Simulation summary

We ran HSE06 on a nanosheet of ZrTiSe4 (remark: doubtful: it includes the strain energy of another functional's geometry) and found that its alloy formation energy referenced to the corresponding TiSe2 and ZrSe2 sheets is 24.02 meV/atom.
We ran PBEsol on the Zn(Au) defect (site 1 of 3) in AuCuSn2 (R3) (1/6 substitution) and found that its length of lattice vector a is 7.373 Å, its lattice constant c is 15.55 Å, its mean distance between the dopant and its 8 nearest neighbours is 2.737 Å and its volume change per atom is -0.575 %.
When In3AlP4(11-20) surface (P3m1) (6.1-Å-thick slab) is calculated with HSE06@PBE, the calculated lowest direct bandgap is 1.893 eV. As measured, In3AlP4 (alloy, P63mc) has a band gap of 2.05 eV (nanostructure, 300 K, cathodoluminescence).
We ran TPSS on the (001) surface of rock-salt AgCl (Fm-3m) (10.9 Å film) and found that its electron affinity χ is 4.3 eV. In experiments on AgCl (Fm-3m), the electron affinity is 3 eV.
When face-centered cubic Zr(111) surface (10.3-Å-thick slab) is calculated with PBEsol, the density of states N(E) averaged over approximately E_F ± 0.2 eV is 1.582 states/eV per atom.
When CuInS2(11-20) surface (P6_3/mmc) (9.8-Å-thick slab) is calculated with r2SCAN, the surface energy σ is 0.4 J m-2.
We ran PET-MAD-S 1.6 (machine-learned potential) on the Ge(As) defect in SrAg4AsSb (R3m) (1/4 substitution) and found that its energy of substitution is 0.7 eV.
When a nanosheet of Ge4I5Br3 is calculated with HSE06 (remark: doubtful), the electron affinity χ is 3.6 eV.
We ran B3LYP on Li4H4SeSO10 (P1) (remark: doubtful: it includes the strain energy of another functional's geometry) and found that its enthalpy of mixing ΔH_mix from the P21 end members Li2H2SeO5 and Li2H2SO5 is 1.292 meV/atom.
We ran PBE on CoNiAl2 (P21) (remark: doubtful: it includes the strain energy of another functional's geometry) and found that its ΔH_f is -0.5 eV atom⁻¹.
When hexagonal close-packed Li(0001) surface (12.7-Å-thick slab) is calculated with RPBE, the calculated E_g is 0.0 eV. In experiments on bulk Li (phase not stated), the band gap is 0 eV (a metal, no gap).
When VCr2O6(001) surface (P4_2/mnm) (8.6-Å-thick slab) is calculated with PBEsol, the vacuum work function is 4.5 eV.
When InSe (I4/mcm) is calculated with PBEsol, the atomic volume is 26 Å³ per atom.
When GaAlNAs(11-20) surface (P3m1) (8.8-Å-thick slab) is calculated with PET-OMat-S (machine-learned potential), the surface energy σ is -0.1 J m-2.
We ran SevenNet-0 (machine-learned potential) on Ga4AlP2N3 (Cm) and found that its ΔH_f is -0.3 eV atom⁻¹.
We ran LDA on a sheet of WMoSSe3 (Pmn21) (3 layers) (remark: doubtful) and found that its conduction-band effective mass is 0.79 m_0.
When Ga2AlN3(11-20) surface (P3m1) (7.9-Å-thick slab) is calculated with PBEsol, the calculated E_g is 1.7 eV. In experiments on Ga2AlN3 (alloy, P63mc), the band gap is 4.09 eV (film, photoluminescence peak).
When Hf2Sn2S5Se2Te (P1) is calculated with PBE, the mean interatomic distance between hafnium and its 6 nearest neighbouring atoms is 2.665 Å.
We ran PBEsol on Nb2AsP(010) surface (Imm2) (3.4-Å-thick slab) and found that its electron affinity χ is 4.9 eV.
We ran rev-vdW-DF2 on a sheet of GeBi2Te4 (R3m) (1 layer) (remark: doubtful) and found that its IP is 4.8 eV.
When the neutral V(N) defect in HfZrN2 (P-6m2) (36 atoms per supercell, pure elements as reference) is calculated with PET-OMat-S (machine-learned potential), the E_form is 3.4 eV.
When the neutral V(Fe) defect (3-fold site) in ScRuFe2O6 (R3) (simulation box of 40 atoms) is calculated with PBE (remark: doubtful), the total magnetic moment per cell is 2.179 μ_B and the max. atomic spin moment m_s is 3.436 μ_B.
We ran PBE on GaAlSb2(11-20) surface (P3m1) (6.5-Å-thick slab) and found that its electron affinity χ is 4.6 eV.
When Ge3C (P-6m2) is calculated with LDA (remark: doubtful: it includes the strain energy of another functional's geometry), the ΔH_f is 0.6 eV atom⁻¹.
We ran PBE on O substituting for N (next to 3 Al and 3 Sc) in Sc3Al2N5 (R-3m) (20% O) (remark: doubtful) and found that its total magnetic moment per cell is 0.125 μ_B and its max. atomic spin moment m_s is 0.041 μ_B.
We ran PBE on Cu3TaSe2S2 (Cmm2) and found that its ΔH_f is -0.6 eV atom⁻¹.
When the neutral Li(i) defect in In4Se3S (P3m1) (simulation box of 32 atoms) is calculated with PBE+D3(BJ), the maximum change in position of a host atom is 0.222 Å.
When Si substituting for Ga in a sheet of GaSe (1 in 18) is calculated with PBEsol, the length of lattice vector a is 3.774 Å, the distance between the outermost atomic planes is 4.843 Å, the mean distance between the dopant and its 4 nearest neighbours is 2.378 Å and the relative change in area per atom is 0.905 %.
We ran LDA on PdNiSi2(001) surface (P2_1/m) (17.5-Å-thick slab) and found that its calculated E_g is 0.0 eV.
We ran PBEsol on HfTaNbC3(010) surface (Imm2) (6.7-Å-thick slab) and found that its density of states N(E) averaged over approximately E_F ± 0.2 eV is 0.257 states/eV per atom.
We ran HSE06@PBE on cubic BN(110) surface (19.1-Å-thick slab) and found that its electron affinity χ is 3.6 eV. As measured, BN (cubic, F-43m) has an electron affinity of -0.3 eV.
We ran r2SCAN on HfZr3C4 (Cmmm) (under -2.4% of biaxial strain in the (110) plane) and found that its density of states N(E) averaged over approximately E_F ± 0.4 eV is 0.130 states/eV per atom.